YCuW2O8 (P2/c): calculated and measured properties

Volume
- calculated, HSE06 hybrid DFT: 12.45 Å³/atom
- calculated, HSEsol: 11.99 Å³/atom
- calculated, r2SCAN meta-GGA: 12.2 Å³/atom
- calculated, r2SCAN0: 12.16 Å³/atom
- calculated, r2SCAN+rVV10: 11.95 Å³/atom
- measured: 12.21 Å³/atom (diffraction)